| formula | symmetry | system | method | result | experiment |
|---|---|---|---|---|---|
| In2NP | P3m1 | - | PBEsol | unit-cell parameter a 3.818 angstrom; c-axis length 6.378 angstrom; D_calc 5.663 g/cm^3; average nearest-neighbor distance ⟨d_NN⟩ 2.266 angstrom; minimum first-shell distance around P 2.458 angstrom; first-shell P bond distance (max.) 2.550 angstrom | - |
| monoclinic ordered In0.75Al0.25N | Cm | +1.5% biaxial strain in the (001) plane | r2SCAN | unit-cell parameter a 12.79 angstrom; b-axis length 3.475 angstrom; c-axis length 5.917 angstrom; D_calc 6.149 g/cm^3; average nearest-neighbor distance ⟨d_NN⟩ 2.032 angstrom; minimum first-shell distance around N 1.921 angstrom | - |
| tetragonal Al5Ni3 | P4/mmm | +1% biaxial strain in the (001) plane | PBEsol | unit-cell parameter a 3.877 angstrom; c-axis length 6.803 angstrom; D_calc 5.051 g/cm^3; average nearest-neighbor distance ⟨d_NN⟩ 2.531 angstrom; minimum first-shell distance around Al 2.480 angstrom; first-shell Al bond distance (max.) 2.741 angstrom | - |
| LaAlGe | I41md | - | r2SCAN | unit-cell parameter a 4.373 angstrom; c-axis length 14.75 angstrom; D_calc 5.616 g/cm^3; average nearest-neighbor distance ⟨d_NN⟩ 2.738 angstrom | a = 4.339, c = 14.821 Å (tetragonal, ordered alpha-ThSi2 derivative, single crystal, 300 K, powder XRD) |